As measured, AgCl (Fm-3m) has a smallest direct gap of 5.15 eV (single crystal, direct transition at zone centre). Calculations on rock-salt AgCl (No. 225) with DFT-HSE06 yield a theoretical smallest valence-to-conduction band separation at the same k-point of 4.62 eV. Calculations on KTh2(PO4)3 (No. 167) with DFT-HSE06 yield a theoretical smallest valence-to-conduction band separation at the same k-point of 6.73 eV and a bandgap calculated with spin–orbit coupling (SOC) of 6.73 eV. Calculations on Sn3Ge20 (No. 223) with DFT-HSE06 yield a theoretical smallest valence-to-conduction band separation at the same k-point of 1.85 eV. With DFT-HSE06, we obtain for ordered InTe0.5Se0.5 (No. 187) a theoretical smallest valence-to-conduction band separation at the same k-point of 0.70 eV and a bandgap calculated with spin–orbit coupling (SOC) of 0.58 eV. Calculations on HgIn2SnP4 (No. 121) with DFT-HSE06 yield a theoretical smallest valence-to-conduction band separation at the same k-point of 0.90 eV. With DFT-HSE06, we obtain for MgCd4Se5 (I-4) a theoretical smallest valence-to-conduction band separation at the same k-point of 1.94 eV and a bandgap calculated with spin–orbit coupling (SOC) of 1.80 eV. Calculations on Rb2CuP (No. 63) with DFT-HSE06 yield a theoretical smallest valence-to-conduction band separation at the same k-point of 1.87 eV and a bandgap calculated with spin–orbit coupling (SOC) of 1.87 eV. As measured, Y2O3 (C2/m) has a density of 5.43 g/cm³ (monoclinic). As measured, Y2O3 (Ia-3) has a band gap of 5.6 eV (approximate value). As measured, Y2O3 (cubic, Ia-3) has a band gap of 5.6 eV. With r2SCAN0, we obtain for monoclinic Y2O3 (No. 12) a theoretical smallest valence-to-conduction band separation at the same k-point of 6.97 eV, a bandgap calculated with spin–orbit coupling (SOC) of 6.75 eV and a calculated density of 5.52 g/cm³. Experimentally, InGa3N4 (alloy, P63mc) has a band gap of 2.55 eV (film, 105 nm, 295 K, optical transmission). With DFT-HSE06, we obtain for InGa3N4 (P-43m) a theoretical smallest valence-to-conduction band separation at the same k-point of 2.14 eV. With DFT-r2SCAN, we obtain for Mg2TaN3 (No. 70) a theoretical smallest valence-to-conduction band separation at the same k-point of 1.55 eV. With HSE06+D3, we obtain for Ba2Sr2Cu2MgScO5TeSeF (No. 51) a theoretical smallest valence-to-conduction band separation at the same k-point of 2.82 eV, a bandgap calculated with spin–orbit coupling (SOC) of 2.67 eV, a calculated density of 5.99 g/cm³ and an energy relative to competing phases of 48 meV per atom. Calculations on Sr3Pt2O7 (No. 36) with DFT-HSE06 yield a theoretical smallest valence-to-conduction band separation at the same k-point of 1.86 eV and a bandgap calculated with spin–orbit coupling (SOC) of 1.76 eV. With DFT-HSE06, we obtain for TiV2O7 (No. 205) a theoretical smallest valence-to-conduction band separation at the same k-point of 3.45 eV. Calculations on Ca3La3Os2O12 (No. 1) with DFT-r2SCAN yield a theoretical smallest valence-to-conduction band separation at the same k-point of 0.46 eV. With DFT-HSE06, we obtain for Cs5BiO4 (C2/m) a theoretical smallest valence-to-conduction band separation at the same k-point of 2.18 eV and a bandgap calculated with spin–orbit coupling (SOC) of 2.14 eV. With DFT-HSE06, we obtain for LiMg2AlS4 (Pmn21) a theoretical smallest valence-to-conduction band separation at the same k-point of 4.95 eV. Calculations on Al2Ge5O13 (No. 2) with DFT-HSE06 yield a theoretical smallest valence-to-conduction band separation at the same k-point of 4.55 eV. Calculations on Si4O7Te (No. 190) with DFT-HSE06 yield a theoretical smallest valence-to-conduction band separation at the same k-point of 3.78 eV. With DFT-HSE06, we obtain for W3TeS5 (No. 36) a theoretical smallest valence-to-conduction band separation at the same k-point of 1.68 eV and a bandgap calculated with spin–orbit coupling (SOC) of 1.30 eV. Calculations on Ge3Si9N16 (P-6) with DFT-HSE06 yield a theoretical smallest valence-to-conduction band separation at the same k-point of 5.36 eV and a bandgap calculated with spin–orbit coupling (SOC) of 5.26 eV. With DFT-HSE06, we obtain for Ba3BiO5 (No. 2) a theoretical smallest valence-to-conduction band separation at the same k-point of 1.57 eV and a bandgap calculated with spin–orbit coupling (SOC) of 1.50 eV. Calculations on NaBaSr2CuSc2O5Te2 (No. 67) with DFT-HSE06 yield a theoretical smallest valence-to-conduction band separation at the same k-point of 2.92 eV and a bandgap calculated with spin–orbit coupling (SOC) of 2.68 eV. Calculations on InGeAsO6 (No. 163) with r2SCAN+rVV10 yield a theoretical smallest valence-to-conduction band separation at the same k-point of 2.97 eV. Calculations on SrLaAlTiO6 (No. 100) with DFT-HSE06 yield a theoretical smallest valence-to-conduction band separation at the same k-point of 3.42 eV. With DFT-HSE06, we obtain for Ba3CaMgSi2N6 (Fdd2) a theoretical smallest valence-to-conduction band separation at the same k-point of 3.03 eV and a bandgap calculated with spin–orbit coupling (SOC) of 2.88 eV. Calculations on Zn4PSeSCl (No. 7) with DFT-HSE06 yield a theoretical smallest valence-to-conduction band separation at the same k-point of 2.82 eV and a bandgap calculated with spin–orbit coupling (SOC) of 2.77 eV. With DFT-HSE06, we obtain for CuSc2GaO5 (No. 187) a theoretical smallest valence-to-conduction band separation at the same k-point of 4.09 eV and a bandgap calculated with spin–orbit coupling (SOC) of 3.23 eV. When BiCuOS (P4/nmm) is measured, the band gap is 1.07 eV (powder, infrared diffuse reflectance) and the band gap is 1.1 eV (tetragonal ZrCuSiAs type, powder, 300 K, UV-Vis diffuse reflectance). Calculations on BiCuOS (P4/nmm) with DFT-HSE06 yield a theoretical smallest valence-to-conduction band separation at the same k-point of 1.55 eV and a bandgap calculated with spin–orbit coupling (SOC) of 0.97 eV. Calculations on AlVO4 (No. 63) with DFT-HSE06 yield a theoretical smallest valence-to-conduction band separation at the same k-point of 4.88 eV, a calculated density of 3.65 g/cm³ and an energy relative to competing phases of 32 meV per atom. Calculations on CsNaUS3 (Cmcm) with DFT-HSE06 yield a theoretical smallest valence-to-conduction band separation at the same k-point of 2.75 eV. With DFT-HSE06, we obtain for Bi7SbSi6O24 (R3) a theoretical smallest valence-to-conduction band separation at the same k-point of 5.25 eV, a bandgap calculated with spin–orbit coupling (SOC) of 4.60 eV, a calculated density of 6.38 g/cm³ and an energy relative to competing phases of 3 meV per atom. With r2SCAN0, we obtain for calcite-type GaBO3 a theoretical smallest valence-to-conduction band separation at the same k-point of 7.82 eV, a calculated density of 5.09 g/cm³ and an energy relative to competing phases of -33 meV per atom.